Calculated properties

We ran GGA-PBEsol on tetragonal InNaSe2 (I-42d) and found that its isotropic shear modulus μ (Hill approximation) is 6.88 GPa, its polycrystalline Young's modulus (Hill) is 18.84 GPa, its C11 is 48.62 GPa, its C12 is 24.50 GPa and its C13 is 24.15 GPa.

We ran SevenNet-0 (machine-learned potential) on tetragonal NiIr (I4_1/amd) and found that its isotropic shear modulus μ (Hill approximation) is 52.11 GPa, its polycrystalline Young's modulus (Hill) is 147.2 GPa, its C11 is 315.8 GPa, its C12 is 248.8 GPa, its C13 is 268.6 GPa and its C33 is 315.9 GPa.

We ran r²SCAN on rhombohedral mercury(II) selenide (HgSe) (R3m) and found that its isotropic shear modulus μ (Hill approximation) is 13.41 GPa, its polycrystalline Young's modulus (Hill) is 36.93 GPa, its C11 is 69.51 GPa, its C12 is 43.97 GPa, its C13 is 35.65 GPa and its C33 is 79.71 GPa. As measured, HgSe (F-43m) has a shear modulus of 14.8 GPa (isotropic average of measured elastic constants).

When tetragonal CdPb4SeTe4 (I4/mmm) is calculated with GGA-PBEsol, the isotropic shear modulus μ (Hill approximation) is 24.39 GPa, the polycrystalline Young's modulus (Hill) is 61.70 GPa, the C11 is 72.98 GPa, the C12 is 44.77 GPa and the C13 is 9.46 GPa.

When Zr4TaC5 (I4/m) is calculated with PET-OMat-S (machine-learned potential), the isotropic shear modulus μ (Hill approximation) is 167.3 GPa, the polycrystalline Young's modulus (Hill) is 406.2 GPa, the C11 is 483.2 GPa, the C12 is 121.0 GPa, the C13 is 106.7 GPa and the C33 is 494.4 GPa.

When tetragonal ordered CuSn0.5Si0.5P2 (I-4) is calculated with PET-OMAD-S (machine-learned potential), the isotropic shear modulus μ (Hill approximation) is 21.76 GPa, the polycrystalline Young's modulus (Hill) is 60.35 GPa, the C11 is 103.1 GPa, the C12 is 82.67 GPa, the C13 is 78.99 GPa and the C33 is 113.8 GPa.

We ran GGA-PBEsol on FrRbK2Cl4 (P2/m) and found that its isotropic shear modulus μ (Hill approximation) is 8.24 GPa, its polycrystalline Young's modulus (Hill) is 21.19 GPa, its median optical transition energy is 10.04 eV, its Poisson's ratio (Voigt–Reuss–Hill average) is 0.287 and its longitudinal wave velocity of the polycrystalline aggregate is 2.956 km/s.

We ran PET-OMat-S (machine-learned potential) on cubic strontium hexafluorozirconate (SrZrF6) (Fm-3m) and found that its isotropic shear modulus μ (Hill approximation) is 18.06 GPa, its polycrystalline Young's modulus (Hill) is 48.13 GPa, its C11 is 125.2 GPa, its C12 is 9.24 GPa, its C44 is 5.98 GPa and its Poisson's ratio (Voigt–Reuss–Hill average) is 0.333.

We ran PET-OMat-S (machine-learned potential) on tetragonal NbNi2Ge2 (I4/mmm) and found that its isotropic shear modulus μ (Hill approximation) is 46.42 GPa, its polycrystalline Young's modulus (Hill) is 127.6 GPa, its C11 is 204.0 GPa, its C12 is 160.9 GPa, its C13 is 141.4 GPa and its C33 is 231.6 GPa.

When tetragonal potassium lithium tungstate (KLiWO4) (I-4) is calculated with PET-OMat-S (machine-learned potential), the isotropic shear modulus μ (Hill approximation) is 6.77 GPa, the polycrystalline Young's modulus (Hill) is 18.55 GPa, the C11 is 32.45 GPa, the C12 is 19.85 GPa, the C13 is 20.50 GPa and the C33 is 28.78 GPa.

We ran PET-OMat-S (machine-learned potential) on cubic PbLa3B (Pm-3m) and found that its isotropic shear modulus μ (Hill approximation) is 27.50 GPa, its polycrystalline Young's modulus (Hill) is 68.87 GPa, its C11 is 85.39 GPa, its C12 is 26.82 GPa, its C44 is 26.37 GPa and its Poisson's ratio (Voigt–Reuss–Hill average) is 0.252.

When TiCr4Mo2 (R-3m) is calculated with MACE-MPA-0 (machine-learned potential), the isotropic shear modulus μ (Hill approximation) is 78.66 GPa, the polycrystalline Young's modulus (Hill) is 212.2 GPa, the C11 is 338.3 GPa, the C12 is 178.9 GPa, the C13 is 193.5 GPa and the C33 is 296.0 GPa.

We ran SevenNet-l3i5+D3(BJ) (machine-learned potential) on orthorhombic ordered Cd0.6Mg0.4Se0.8Te0.2 (Imm2) and found that its isotropic shear modulus μ (Hill approximation) is 13.55 GPa, its polycrystalline Young's modulus (Hill) is 37.05 GPa, its Poisson's ratio (Voigt–Reuss–Hill average) is 0.367, its longitudinal wave velocity of the polycrystalline aggregate is 3.660 km/s, its transverse sound velocity vt of the polycrystalline aggregate is 1.679 km/s and its θD from elastic constants is 184.1 K.

When CsKGe2H6 (Pm) is calculated with PET-OMat-S (machine-learned potential), the isotropic shear modulus μ (Hill approximation) is 5.44 GPa, the polycrystalline Young's modulus (Hill) is 13.79 GPa, the Poisson's ratio (Voigt–Reuss–Hill average) is 0.268, the longitudinal wave velocity of the polycrystalline aggregate is 2.547 km/s, the transverse sound velocity vt of the polycrystalline aggregate is 1.435 km/s and the θD from elastic constants is 174.1 K.

When Ti4NiAu3 (P4/mmm) is calculated with MACE-MPA-0 (machine-learned potential), the isotropic shear modulus μ (Hill approximation) is 32.54 GPa, the polycrystalline Young's modulus (Hill) is 90.16 GPa, the C11 is 147.0 GPa, the C12 is 109.3 GPa, the C13 is 130.9 GPa and the C33 is 173.3 GPa.

We ran r²SCAN on trigonal GaYN2 (P3m1) and found that its isotropic shear modulus μ (Hill approximation) is 40.93 GPa, its polycrystalline Young's modulus (Hill) is 111.5 GPa, its C11 is 200.0 GPa, its C12 is 87.28 GPa and its C13 is 103.5 GPa.

We ran SevenNet-l3i5 (machine-learned potential) on tetragonal Co8Nb (I4/mmm) and found that its isotropic shear modulus μ (Hill approximation) is 73.38 GPa, its polycrystalline Young's modulus (Hill) is 195.1 GPa, its C11 is 312.7 GPa, its C12 is 73.94 GPa, its C13 is 170.8 GPa and its C33 is 270.0 GPa.

When monoclinic Nb4Cr (C2/m) is calculated with MACE-MPA-0 (machine-learned potential), the isotropic shear modulus μ (Hill approximation) is 35.09 GPa, the polycrystalline Young's modulus (Hill) is 99.07 GPa, the Poisson's ratio (Voigt–Reuss–Hill average) is 0.411, the longitudinal wave velocity of the polycrystalline aggregate is 5.293 km/s, the transverse sound velocity vt of the polycrystalline aggregate is 2.052 km/s and the θD from elastic constants is 270.0 K.

When monoclinic C9H3F2NO2S (C2/c) is calculated with rVV10, the isotropic shear modulus μ (Hill approximation) is 4.33 GPa, the polycrystalline Young's modulus (Hill) is 11.70 GPa and the Poisson's ratio (Voigt–Reuss–Hill average) is 0.351.

When trigonal Sc3GaN3As (P3m1) is calculated with SevenNet-l3i5 (machine-learned potential) (remark: doubtful: it relaxed to a cell whose proportions differ from the given one's by over 8%), the isotropic shear modulus μ (Hill approximation) is 16.60 GPa, the polycrystalline Young's modulus (Hill) is 47.43 GPa, the C11 is 152.8 GPa, the C12 is 81.79 GPa, the C13 is 92.81 GPa and the C33 is 156.7 GPa.

We ran GGA-PBEsol on ZnAlSbSe (R3m) (on the lattice of CdAlSbSe) (remark: doubtful: a control may not isolate what it is meant to, or may not be quite as described) and found that its isotropic shear modulus μ (Hill approximation) is 24.85 GPa, its polycrystalline Young's modulus (Hill) is 60.13 GPa, its C11 is 68.38 GPa, its C12 is 18.22 GPa, its C13 is 13.76 GPa and its C44 is 22.40 GPa.

We ran SevenNet-l3i5 (machine-learned potential) on orthorhombic Ni2PtFe2Mn (Pmmm) (remark: doubtful: it relaxed to a cell whose proportions differ from the given one's by over 8%) and found that its isotropic shear modulus μ (Hill approximation) is 58.73 GPa, its polycrystalline Young's modulus (Hill) is 161.8 GPa, its Poisson's ratio (Voigt–Reuss–Hill average) is 0.377, its longitudinal wave velocity of the polycrystalline aggregate is 5.287 km/s, its transverse sound velocity vt of the polycrystalline aggregate is 2.347 km/s and its θD from elastic constants is 340.4 K.

We ran MACE-MPA-0 (machine-learned potential) on tetragonal Zn5MgBaP2 (P4/mmm) and found that its isotropic shear modulus μ (Hill approximation) is 21.86 GPa, its polycrystalline Young's modulus (Hill) is 57.56 GPa, its C11 is 97.47 GPa, its C12 is 37.46 GPa, its C13 is 28.23 GPa and its C33 is 89.53 GPa.

We ran MACE-MPA-0 (machine-learned potential) on trigonal TiTa2SiC4 (P3m1) (ordered P3m1 structure with 30% unlike-atom pairs) and found that its isotropic shear modulus μ (Hill approximation) is 61.12 GPa, its polycrystalline Young's modulus (Hill) is 164.1 GPa, its C11 is 268.1 GPa, its C12 is 128.2 GPa, its C13 is 124.9 GPa and its C33 is 265.8 GPa.